First-principles data

Calculations on a neutral aluminum interstitial in BaFe₂Al₉ (P6/mmm, no. 191) (24-atom supercell, referenced to the pure elements) with DFT-LDA (remark: doubtful: it includes the strain energy of another functional's geometry) yield a defect formation energy of 1.1 eV. With r²SCAN, we obtain for the (11-20) surface of GaAlNP (R3m, no. 160) (5.1 Å thin film) an electron affinity of 4.6 eV. Calculations on the (100) surface of CdHgZnTe₃ (Imm2, no. 44) (6.7 Å thin film) with GGA-PBEsol yield a surface energy of 0.3 J/m2. With GGA-PBE, we obtain for a freestanding sheet of BaSnPCl (remark: doubtful) an ionization energy of 4.9 eV. With GGA-PBE, we obtain for Ti₄Fe₃Co (Im-3m, no. 229) a net moment of 0.1 μB/atom. Calculations on the (010) surface of Zr₄CN (Cmmm, no. 65) (3.8 Å thin film) with GGA-PBEsol yield a surface energy of 2.1 J/m2. Calculations on Sn₃SSe₅ (P31m, no. 157) with rev-vdW-DF2 yield a calculated smallest direct gap of 0.806 eV. When Sn3SSe5 (alloy, P-3m1) is measured, the optical gap is 1.41 eV (300 K, piezoreflectance). Calculations on a neutral Se vacancy in Mo2S3Se (Pm) (36-atom cell) with r²SCAN+D3(BJ)-ATM yield a calculated widest gap near the Fermi level of 0.543 eV and a calculated gap between filled and empty levels of 0.543 eV. In experiments on Mo2S3Se (alloy, P63/mmc), the optical gap is 1.79 eV (1 layer, photoluminescence). Calculations on the (100) surface of HfWO₄ (Cmmm, no. 65) (10.2 Å thin film) with r²SCAN (remark: doubtful: it includes the strain energy of another functional's geometry) yield a surface energy of 1.2 J/m2. With GGA-PBEsol, we obtain for the (010) surface of WMo (Cmmm, no. 65) (8.9 Å thin film) a density of states within about 0.2 eV of the Fermi level of 0.772 states/eV per atom. Calculations on a freestanding sheet of GeSb₂Te₄ with r²SCAN yield a lattice constant a of 4.243 Å and a height between the outermost atoms of 11.13 Å. With r²SCAN, we obtain for Ge₃As₄ (I-43d, no. 220) a lattice constant a of 8.659 Å. Calculations on a neutral antimony monovacancy (site 2 of 3) in SrHfCu₂Sb₄ (P4mm, no. 99) (32 atoms per supercell) with GGA-PBE yield a density of states within about 0.4 eV of the Fermi level of 0.367 states/eV per atom. Calculations on As substituting for Se (next to 2 Ga and 4 In) in InGaSe2 (P4/mmm) (1 in 16) with r²SCAN yield a density of states within about 0.4 eV of the Fermi level of 0.346 states/eV per atom. Calculations on the (11-20) surface of CoNiCu (P3m1) (6.2 Å film) with GGA-PBE yield a net moment of 0.8 μB/atom. With RPBE+D3, we obtain for a neutral indium-on-aluminum antisite defect (site 2 of 2) in InGaAl₂Se₆ (R3, no. 146) (40 atoms per supercell) (remark: doubtful) a density of states within about 0.4 eV of the Fermi level of 0.023 states/eV per atom.